DFT results

With BLYP, we obtain for FePtNi [Imm2, orthorhombic] a calculated VBM–CBM gap of 0.0 eV.
Calculations on Ga<sub>7</sub>YP<sub>8</sub> [P3m1, trigonal] with RPBE yield a calculated VBM–CBM gap of 1.0 eV.
Calculations on ordered Hf<sub>0.5</sub>Ti<sub>0.5</sub>B [P2<sub>1</sub>/m, monoclinic] (under biaxial strain of -1% in the (001) plane) with SCAN yield a calculated VBM–CBM gap of 0.0 eV.
Calculations on ordered Hf<sub>0.5</sub>Zr<sub>0.5</sub>O<sub>2</sub> [P-4m2, tetragonal] (under biaxial strain of -1.5% in the (001) plane) with PBE yield a calculated VBM–CBM gap of 4.4 eV.
Calculations on In3GaSe4 [P3m1] (-1% biaxial strain in the (11-20) plane) with PBE+D3 yield a calculated VBM–CBM gap of 0.3 eV.
Calculations on 8H-SiC (uniaxial strain ε = +1.6% along [1-100]) with PBE yield a calculated VBM–CBM gap of 1.7 eV. As measured, unstrained SiC (8-layer polytype, P63mc) has a band gap of 2.8 eV (optical).
Calculations on SrAl<sub>2</sub>HfO<sub>6</sub> [R32, rhombohedral] with HSE06 yield a calculated VBM–CBM gap of 5.3 eV.
Calculations on a sheet of WSSe (+1% uniaxial strain in its plane, at right angles to a shortest lattice vector) with PBE0@PBE yield a calculated VBM–CBM gap of 2.9 eV.
With RPBE, we obtain for ScNaZr<sub>2</sub>O<sub>6</sub> [I-42m, tetragonal] a calculated VBM–CBM gap of 3.2 eV.
With HSE06, we obtain for SrCdZnAs<sub>2</sub> [P3m1, trigonal] (under biaxial strain of +2% in the (0001) plane) a calculated VBM–CBM gap of 0.7 eV.
Calculations on 2H-WSe2 [P63/mmc] (-1% biaxial strain in the (0001) plane) with PBE0 yield a calculated VBM–CBM gap of 2.0 eV. Experimentally, unstrained WSe2 (P63/mmc) has a band gap of 1.2 eV (indirect).
Calculations on Cu2O [Pn-3m] with HSE06+D3(BJ) yield a calculated VBM–CBM gap of 2.1 eV. Experimentally, it has a band gap of 2.0 eV (0 K).